First-principles data

crystal  space group  case  functional  remark  result  measured
W2MoN3  R32  R32 order with 67% unlike pairs  DFT (PBEsol)  -  a 4.923 Å; c lattice constant 8.573 Å; density ρ 14.00 g/cm3; mean nearest-neighbour (NN) spacing 2.169 Å  -
Cs4BiNbCl12  P-3m1  -  hybrid DFT (HSE06)  -  theoretical band gap Eg 1.63 eV  -
HfLi₈O₆  R3̄  -  HSEsol  -  theoretical minimum direct band gap 7.386 eV  -
Mg2ZnO3  P-3m1  +2.4% biaxial strain in the (0001) plane  DFT (LDA)  -  lowest optical phonon frequency at Γ (imaginary shown as negative) 137.6 cm-1; mean high-frequency relative permittivity 3.697; orientationally averaged refractive index in the long-wavelength limit 1.923; optical birefringence (extraordinary minus ordinary) -0.039  -
ordered MnSe₀.₅Te₀.₅  R3m  FM ordering  DFT (PBEsol)  -  magnetization M 2.40 μ_B/atom  -
ordered Sr₀.₅Ca₀.₅NbO₃  Fm3̄m  -  rSCAN  -  electronic density of states near the Fermi level (within about 0.2 eV) 0.238 states/eV per atom  -
AlAs₃GaIn  P3m1  -  DFT (PBE)  -  V/N 25.6 Å³/atom  -
ordered Hf₀.₅Zr₀.₅O₂  Pc  -  rVV10  -  V/N 11.6 Å³/atom  -
ordered Ta₀.₂Nb₀.₈N  Cm  (001) biaxial strain, ε = -3%  DFT (PBEsol)  -  V/N 10.2 Å³/atom  -
rock-salt nickel oxide  -  -  SevenNet-l3i5 (machine-learned potential)  not the ground state  V/N 9.4 Å³/atom  volume = 9.11 Å³/atom (diffraction)
Ba2HfZrO6  I4/m  on the lattice of Sr2HfZrO6  DFT (PBE)  -  mean nearest-neighbour (NN) spacing 2.208 Å; average distance from the Ba site to its 8 nearest neighbors 2.850 Å  -
InF3  Pm-3m  -  SCAN  -  theoretical band gap Eg 4.80 eV  InF3 (R-3c): band gap = 8.2 eV
BiGaSe₄Sn  -  two-dimensional (2D) nanosheet, lattice fixed to that of SnBiSbSe₄  DFT (PBE)  -  theoretical minimum direct band gap 0.474 eV  -
HfMn6Sn6  P6/mmm  +0.75% uniaxial strain along [0001]  DFT (PBEsol)  -  a 5.308 Å; c lattice constant 8.880 Å; density ρ 9.352 g/cm3; mean nearest-neighbour (NN) spacing 2.701 Å; minimum distance from Mn to its nearest neighbors 2.654 Å; maximum distance from Mn to its first-shell neighbors 2.749 Å  unstrained HfMn6Sn6 (P6/mmm): a = 5.449, c = 8.977 Å (300 K, neutron powder diffraction)
AuSn2  Fm-3m  on the lattice of AuGa2  DFT (LDA)  doubtful  average electron speed at the Fermi level 9.250 10⁵ m/s  -
10H-zinc sulfide  -  starting from P63mc structure 1  HSE06@PBE  -  theoretical minimum direct band gap 3.337 eV  ZnS (zincblende, F-43m): band gap = 3.66 eV (300 K)
DyTh  Pm3̄m  -  DFT (PBEsol)  not the ground state  V/N 29.6 Å³/atom  -
Sc5B2N7  R3m  -  DFT (r2SCAN)  -  density ρ 3.335 g/cm3; mean nearest-neighbour (NN) spacing 1.876 Å; a 3.268 Å; c lattice constant 55.64 Å; average distance from the Sc site to its 4 nearest neighbors 2.063 Å  -
ordered Zn₃Ga₀.₅Al₁.₅O₆  Cm  [001] axis strained uniaxially by -2%  PBE0  -  theoretical band gap Eg 3.89 eV  -
NaMnO2  P2/c  -  DFT (PBEsol)  -  largest local spin magnetic moment μ_spin 3.432 μB  NaMnO2 (C2/m): ordered moment = 2.92 μB (for Mn, neutron powder diffraction)
BiO₂Y₂  I4/mmm  (001) biaxial strain, ε = +1.5%  PET-OMAD-S (machine-learned potential)  -  ΔE vs. the undeformed cell 5.056 meV/atom; ⟨σ∥⟩ (tension positive) 2.618 GPa  -
ordered Mg₀.₅Zn₀.₅Sc₂O₄  F4̄3m  -  DFT (PBEsol)  -  V/N 11.8 Å³/atom  -
hcp rhenium  P6₃/mmc  (112̄0) biaxial strain, ε = +2%  EAM (force field)  -  ΔE vs. the undeformed cell 23.87 meV/atom; ⟨σ∥⟩ (tension positive) 12.96 GPa  -
ordered In₁.₅Al₀.₅O₃  R3  (0001) biaxial strain, ε = +1.6%  DFT (PBE)  -  lattice strain Δd/d0 of the (0001) planes -1.321 %  -